{"formula": "Cu₄Pt₃", "sg": "No. 160", "case": "(11-20) slab, 6.7-Å-thick slab", "xc": "r2SCAN meta-GGA", "vacuum work function [eV]": 4.7}
{"formula": "epsilon-FeSi-type NiSi", "case": "substitutional Co on the Ni site, 12.5% Co-doped", "xc": "r2SCAN+rVV10", "D(E) averaged from about 0.4 eV below to about 0.4 eV above E_F [states/eV per atom]": 0.301}
{"formula": "Zn₃Sr₂O₅", "sg": "No. 71", "case": "(010) slab, 4.2-Å-thick slab", "xc": "r2SCAN+D3(BJ)", "ionization potential (IP) [eV]": 5.0}
{"formula": "Rh₄MgSe₈", "sg": "No. 216", "case": "(001) slab, 10.4-Å-thick slab", "xc": "rMS-RPBEl", "vacuum work function [eV]": 5.3}
{"formula": "YNiZnSi2", "sg": "I-4m2", "case": "(100) surface, 7.8 Å film", "xc": "r2SCAN-L", "computed E_gap [eV]": 0.0}
{"formula": "Al₂V₂B", "sg": "No. 38", "xc": "DFT (PBEsol)", "volume [Å³ per atom]": 13}
{"formula": "BiLuO₄", "sg": "No. 13", "case": "(010) slab, 10.8-Å-thick slab", "xc": "HISS", "remark": "doubtful: the cells may differ in a second way, such as a distortion that only some of them made, so their differences needn't come from the stated change", "ionization potential (IP) [eV]": 8.8}
{"formula": "Ag₂Mg₄Sr", "sg": "No. 136", "case": "(001) slab, 6.8-Å-thick slab", "xc": "SCAN+rVV10", "remark": "doubtful: it includes the strain energy of another functional's geometry", "γ_surf [J/m2]": 0.9}
{"formula": "CuSiO₃", "sg": "No. 51", "xc": "HSE06+D3(BJ)", "remark": "not the ground state", "computed E_gap [eV]": 3.8, "measured": "CuSiO3 (dehydrated dioptase, R-3): band gap 3.52 eV (powder, 300 K, UV-VIS reflectance)"}
{"formula": "V₂Ta", "sg": "No. 194", "case": "(10-10) slab, 8.7-Å-thick slab", "xc": "HSE06 hybrid DFT", "computed E_gap [eV]": 0.0, "measured": "bulk V2Ta (C14, P63/mmc): band gap 0 eV (a metal, no gap)"}
{"formula": "AuNb₄SiC₂", "sg": "No. 187", "case": "substitutional N on the C site, substitution level 1/8", "xc": "PBEsol+DMFT", "maximum long-time d-shell magnetic moment in the paramagnetic phase [μ_B]": 0.105, "max. d-shell μ_inst [μ_B]": 1.694}
{"formula": "Ni3CuAl6", "sg": "P3m1", "xc": "mBEEF", "remark": "doubtful: it includes the strain energy of another functional's geometry", "ΔH_f [eV per atom]": -0.6}